| formula | space group | case | observed | method | remark | result |
|---|---|---|---|---|---|---|
| AgZn | Pm-3m | on the lattice of MnZn | - | DFT-PBE | - | compression modulus 187 GPa |
| Sr2RuSnO6 | I4/m | +1% uniaxial strain along [001], other dimensions held | - | DFT-PBEsol | - | net spin moment 0.20 μ_B/atom |
| Hf2ZrTiO8 | I-4 | +2.4% biaxial strain in the (100) plane, other dimensions held | - | DFT-HSE06 | - | theoretical Eg^dir 5.260 eV |
| Ag2AuIn3Sn2 | Pm | on the lattice of Ag2CuIn3Sn2 | - | TPSS | - | electronic density of states near the Fermi level (within about 0.2 eV) 0.349 states/eV per atom |
| cubic boron arsenide | - | - | - | r2SCAN+rVV10 | - | electron effective mass m* 0.28 m₀ |
| beta1-trinickel silicide | - | - | - | DFT-r2SCAN | - | isotropic Poisson ratio (VRH) 0.288; longitudinal sound velocity vl (polycrystalline) 6.949 km s⁻¹; transverse acoustic velocity vT in polycrystalline form 3.795 km s⁻¹; elastic Debye temperature θD 577.0 K |
| Ca3AsBr3 | Pm-3m | - | - | DFT (LDA) | - | polycrystalline shear modulus in the Voigt-Reuss-Hill approximation 27.12 GPa; modulus of elasticity (Hill average) 66.86 GPa; C11 101.1 GPa; C12 11.99 GPa; C44 19.22 GPa |
| LuVS4 | I4_1/amd | -3% uniaxial strain along [110] | - | DFT-PBEsol | - | electron effective mass m* 0.51 m₀ |
| SrAl2TiO6 | P4/mmm | - | - | DFT-r2SCAN | - | direction-averaged hole mass mh (harmonic mean) 0.667 m₀ |
| SnF4 | I4/mmm | +0.8% biaxial strain in the (001) plane | unstrained SnF4 (I4/mmm): volume = 13.01 Å³/atom (diffraction) | PET-OMAD-S+D3(BJ) (machine-learned potential) | - | atomic volume 13.3 Å³/atom |
| WS2 (tungsten disulfide) | - | 2D sheet | - | DFT-r2SCAN | - | theoretical band gap Eg 1.89 eV |
| MgTiO3 (magnesium titanate) | P4mm | - | - | MACE-MPA-0+D3(BJ) (machine-learned potential) | doubtful: the cell is unstable against strain in DFT | C11 172.3 GPa; C12 40.15 GPa; C13 42.42 GPa; C33 96.86 GPa; C44 -85.07 GPa |